crystal & symmetry & case & observed & functional & remark & volume [Å^3/atom] \\
\hline
Ir2Ta & Fd-3m & - & - & PBEsol & - & 15.7 \\
CuAg7 & Pmmm & - & - & r2SCAN & - & 16.6 \\
Ge3As2Sb & C2/m & +1.5% biaxial strain in the (001) plane & - & PBEsol+D3 & doubtful: it relaxed to a cell whose proportions differ from the given one's by over 8% & 24.6 \\
Ba3Sr2CaPd3Ag3 & C2 & -1% biaxial strain in the (100) plane & - & MACE-MPA-0 (machine-learned potential) & - & 31.0 \\
In3Al3N3P2As & P1 & - & - & r2SCAN & - & 17.5 \\
NiRu4V5 & P4/mmm & - & - & PET-OMat-S (machine-learned potential) & - & 13.3 \\
Fe2SrBa3Se9 & P3m1 & at 6 GPa & - & r2SCAN & not the ground state & 24.9 \\
Cr2VRu2N5 & R3m & - & - & PBEsol & doubtful & 9.1 \\
ordered In2Se0.5S0.5 & Amm2 & +1.5% biaxial strain in the (001) plane & - & PBEsol & - & 25.4 \\
Cs2TlInCl6 & P4/mmm & - & - & PET-OMAD-S (machine-learned potential) & - & 32.0 \\
GaCo3 & Pm-3m & +2% biaxial strain in the (001) plane & - & PBEsol & - & 11.1 \\
In3Rh4Sc & R-3m & - & - & PET-OMat-S (machine-learned potential) & - & 16.8 \\
B19 VPt & Pmma & +2.4% uniaxial strain along [100] & unstrained VPt (P4/mmm): volume = 14.08 Å³/atom (diffraction) & PBEsol & - & 14.0 \\
WGeO4 & P4/mmm & at 12 GPa & - & r2SCAN & - & 9.2 \\
B2 AlFe & - & - & volume = 12.32 Å³/atom (diffraction) & SevenNet-l3i5 (machine-learned potential) & - & 11.8 \\
InGeP & P6_3mc & - & - & PET-OMAD-S (machine-learned potential) & - & 21.3 \\